[PET-OMAD-S+D3(BJ) (machine-learned potential)] Hf2ZrS6 (space group P-3m1), (0001) plane strained biaxially by -1.5%: E_strain = 4.642 meV/atom, ⟨σ∥⟩ (tension positive) = -2.521 GPa
[r2SCAN meta-GGA] cubic double perovskite BaBiO3: V/N = 17 Å^3/atom; vs experiment: volume = 16.90 Å³/atom (diffraction)